1. SrFeCr<sub>2</sub>O<sub>8</sub> (#164): LDA net moment 0.3 μB/atom
2. AgNi2VS4 (P-42m): r2SCAN net moment 0.2 μB/atom
3. UAu2 (Cmmm): PBEsol+SOC net moment 0.0 μB/atom
4. MgMnCu4Cd2 (P4/mmm): PBEsol net moment 0.0 μB/atom
5. MgTaCo<sub>4</sub>Ga<sub>2</sub> (#123), +2.25% strain along [110], no Poisson relaxation: PBEsol net moment 0.1 μB/atom
6. Mn<sub>3</sub>Pt (#221): PBEsol+SOC (remark: not the ground state) net moment 0.4 μB/atom
7. Fe<sub>2</sub>Ga<sub>3</sub> (#164): PBEsol+SOC net moment 0.7 μB/atom
8. WMn<sub>2</sub>InB<sub>4</sub> (#47): HISS net moment 0.7 μB/atom
9. VPbO2 (R-3m): r2SCAN net moment 0.5 μB/atom
10. HfVO<sub>4</sub> (#109), +1% uniaxial strain parallel to [100]: PBEsol net moment 0.2 μB/atom
11. triiron boride (#121), -1.5% equibiaxial strain in (001): HISS net moment 2.0 μB/atom
12. CaCrF<sub>6</sub> (#166): rSCAN net moment 0.2 μB/atom
13. sodium uranate(V) (#221): TASK net moment 0.2 μB/atom
14. Hf<sub>2</sub>Co<sub>3</sub>Ni<sub>4</sub> (#12), under biaxial strain of -2.4% in the (010) plane, other dimensions fixed: r2SCAN net moment 0.5 μB/atom
15. Fe<sub>3</sub>GeO<sub>4</sub> (#121): r2SCAN+rVV10 (remark: not the ground state) net moment 1.5 μB/atom
16. Fe<sub>5</sub>Co<sub>2</sub>Pt (#160): r2SCAN net moment 2.3 μB/atom
17. Fe<sub>7</sub>Pt<sub>2</sub>Pd<sub>5</sub> (#123): LDA net moment 1.6 μB/atom
18. Mn<sub>2</sub>Ti<sub>3</sub>AlS<sub>8</sub> (#166): HSE06 net moment 0.5 μB/atom
19. Cu2FeAlO4 (P-3m1): r2SCAN (remark: doubtful: the run may have ended in a false, metastable or unconverged electronic or spin state) net moment 0.1 μB/atom
20. MnNi<sub>4</sub>Ge<sub>6</sub> (#121): GAM (remark: doubtful: it relaxed to a cell whose proportions differ from the given one's by over 8%) net moment 0.4 μB/atom
21. Cu2MnSnS4 (Fmm2): PBEsol net moment 0.0 μB/atom; vs experiment: Cu2MnSnS4 (I-42m): saturation moment per atom = 0.5875 μB (in a saturating field, 1.4 K, vibrating-sample magnetometry)
22. Cu<sub>2</sub>RhCo<sub>4</sub>Ni (#123), keeping the Ir<sub>2</sub>RhCo<sub>4</sub>Ni lattice: r2SCAN net moment 1.2 μB/atom
23. Ta<sub>2</sub>CrTe<sub>6</sub> (#12): rVV10 net moment 0.3 μB/atom
24. Li<sub>2</sub>MgCoN<sub>2</sub> (#160): mTASK (remark: not the ground state) net moment 0.5 μB/atom